rock-salt AgBr (Fm-3m): calculated and measured properties

C44. Calculations give 8.67 GPa with PET-OMat-S (machine-learned potential), 8.2 GPa with PBE0, 7.5 GPa with DFT (PBE), 6.5 GPa with OFR2, 7.45 GPa with DFT (r2SCAN), 5.94 GPa with PET-OMAD-S (machine-learned potential), 5.8 GPa with vdW-DF-cx, 7.29 GPa with DFT (LDA), 8.4 GPa with hybrid DFT (HSE06), 8.3 GPa with HSEsol, 7.6 GPa with revPBE, 6.6 GPa with vdW-DF3-opt2, 6.83 GPa with DFT (PBEsol) and 6.3 GPa with optB86b-vdW. Experiment gives 7.2 GPa (single crystal, 293 K, ultrasonic).

Bulk modulus. Calculations give 45.8 GPa with rev-vdW-DF2, 45.5 GPa with revTPSS, 27.6 GPa with RPBE, 38.9 GPa with DFT (PBE), 52.5 GPa with DFT (PBEsol), 39.4 GPa with PBE0, 45.4 GPa with DFT (r2SCAN), 63.3 GPa with DFT (LDA), 39.8 GPa with r2SCAN, Reuss's bound at 300 K, 47.2 GPa with optB86b-vdW, 48.2 GPa with HSE06+D3, 48.9 GPa with r2SCAN+D3, 38 GPa with hybrid DFT (HSE06) and 38.59 GPa with PET-OMat-S (machine-learned potential). In the lab it is 40.6 GPa (rock salt, single crystal, from stiffness constants), 40.5 GPa (rock salt, single crystal, 300 K, adiabatic, from single-crystal elastic constants, ultrasonic pulse) and 40.8 GPa (single crystal, 298 K, from single-crystal elastic constants).

Highest zone-center phonon (calculated without LO-TO splitting). Calculations give 51.6 cm⁻¹ with revPBE, 83.4 cm⁻¹ with optB88-vdW, 90.8 cm⁻¹ with vdW-DF-cx, 66.6 cm⁻¹ with hybrid DFT (HSE06), 66 cm⁻¹ with BEEF-vdW, 68.22 cm⁻¹ with DFT (PBE), 80.9 cm⁻¹ with r2SCANh, 91.87 cm⁻¹ with r2SCAN+D3(BJ), 84 cm⁻¹ with rVV10, 82.73 cm⁻¹ with DFT (r2SCAN), 96.6 cm⁻¹ with DFT (LDA), 80.7 cm⁻¹ with r2SCAN-L, 87.4 cm⁻¹ with DFT (PBEsol) and 68.7 cm⁻¹ with PBE0. Experiment gives 79 cm⁻¹ (290 K, far-infrared reflection).